| Crystal | Symmetry | Case | Theory | Remark | Result | measured |
|---|---|---|---|---|---|---|
| WRu6Si5 | Cmmm | - | PET-OMat-S (machine-learned potential) | - | formation energy from the elements -0.4 eV per atom | - |
| CuAuNiSn2 | P3m1 | - | AM05 | - | formation energy from the elements -0.1 eV per atom | - |
| RuIrO4 | Cmmm | [010] axis strained by +3%, remaining dimensions unchanged | optB88-vdW | - | average DOS within approximately ±0.2 eV of the Fermi level 0.507 states/eV per atom; elastic strain energy 13.80 meV/atom; longitudinal stress in uniaxial tension (+) or compression (−) 13.04 GPa | - |
| lead(II) sulfide (PbS) | I4/mmm | - | rev-vdW-DF2 | doubtful: two programs disagree under rev-vdW-DF2 | Hill-averaged Poisson ratio 0.265 | PbS (Fm-3m): Poisson's ratio = 0.28 (300 K, ultrasonic pulse-echo) |
| Ta2MnPt9 | P4/mmm | constrained to the Zr2MnPt9 lattice | HISS | - | average DOS within approximately ±0.4 eV of the Fermi level 0.150 states/eV per atom; spin polarization ratio near the Fermi energy 1.54 %; largest local magnetic moment (spin contribution) 4.620 μB | - |
| MgTiIrGa | F-43m | - | PET-OMAD-S (machine-learned potential) | - | isotropic shear modulus μ (Hill approximation) 44.59 GPa; Young's modulus (Voigt–Reuss–Hill average) 121.7 GPa; C11 167.6 GPa; C12 141.7 GPa; C44 95.22 GPa; Hill-averaged Poisson ratio 0.365 | - |
| AgAlSiS4 | I-4 | - | MS0 | - | harmonic mean of the directional hole effective masses 1.646 m_0 | - |
| CO2 | P42/mnm | started as P42/mnm | rVV10 | - | average volume per atom 14 Å³/atom | CO2 (Pa-3): volume = 14.82 Å³/atom (150 K, diffraction) |
| A-gadolinia | - | [11-20], [1-100] shear strain component = +1.8% | HSE06+BSE | doubtful: the k-points may have missed a band edge, or a crossing of bands | spectral position of the lowest-energy bright exciton 5.260 eV | - |
| rhombohedral sulfur | - | under an applied pressure of 1 GPa | DD-r2SCANH | - | calculated minimum direct band gap 3.702 eV | - |
| Mo2GaC | R3m | - | r2SCAN meta-GGA | - | average DOS within approximately ±0.2 eV of the Fermi level 0.483 states/eV per atom; mean Fermi speed 4.815 10⁵ m/s | - |
| lanthanum arsenate (LaAsO4) | I41/amd | ε_biax = -3% in the (001) plane, all other strains zero | HSE06 hybrid DFT | - | calculated band gap 6.3 eV | - |
| TiAg6Al5 | Cmmm | +0.5% biaxial strain parallel to (001) | r2SCAN meta-GGA | - | lattice constant a 4.083 Å; b-axis lattice constant 12.32 Å; c 7.868 Å; density 6.965 g/cm^3; mean nearest-neighbour distance 2.786 Å; shortest Al–X distance (X in the first shell) 2.738 Å | - |
| C6H9N3S2 | P21 | -1.5% biaxial strain in the (001) plane | DD-r2SCANH | - | calculated band gap 4.0 eV | - |
| V2CO | P63/mmc | +2.4% shear strain between [0001] and [1-100] | r2SCAN+D3(BJ) | - | average DOS within approximately ±0.2 eV of the Fermi level 0.550 states/eV per atom; elastic strain energy 1.780 meV/atom; shear stress 2.621 GPa | - |
| Y2ZnN | Cmcm | - | PET-OMat-S (machine-learned potential) | - | formation energy from the elements -1.0 eV per atom | - |
| MgLi2SiS4 | I-42m | - | r2SCAN meta-GGA | without LO-TO splitting | ω_max(Γ) 528 cm⁻¹ | - |
| SrZnGe2O6 | R-3 | - | mBJ | doubtful | harmonic mean of the directional hole effective masses 3.000 m_0 | - |
| ordered Ba0.5Sr0.5In | R3m | - | WC | - | lowest optical phonon frequency at Γ (imaginary shown as negative) 73.13 cm⁻¹ | - |
| ordered Ti1.5Hf1.5V | Immm | - | r2SCAN meta-GGA | - | calculated band gap 0.0 eV | - |
| ReFe2Si3 | Cmmm | - | r2SCAN meta-GGA | doubtful | isotropic shear modulus μ (Hill approximation) 100.8 GPa; Young's modulus (Voigt–Reuss–Hill average) 251.1 GPa; μ_orb of the most magnetic element 0.037 μB; Hill-averaged Poisson ratio 0.245; isotropic aggregate V_P 6.391 km s⁻¹; isotropic aggregate V_S 3.713 km s⁻¹ | - |
| Co4PdCu | P-6 | [11-20] axis strained by +1.6%, remaining dimensions unchanged | HSE06 hybrid DFT | doubtful: the cells may be in different spin or electronic states, so their differences needn't come from the stated change | net magnetic moment μ 1.4 μ_B/atom | - |
| ordered GaTeCl0.5Br0.5 | P1 | ordered, space group P1 | r2SCAN+D3(BJ) | - | harmonic mean of the directional hole effective masses 0.518 m_0; configurational energy (Cm ordering taken as zero) 0.596 meV/atom | - |
| IrCoSi4 | R-3m | - | DFT (PBEsol) | - | formation energy from the elements -0.6 eV per atom | - |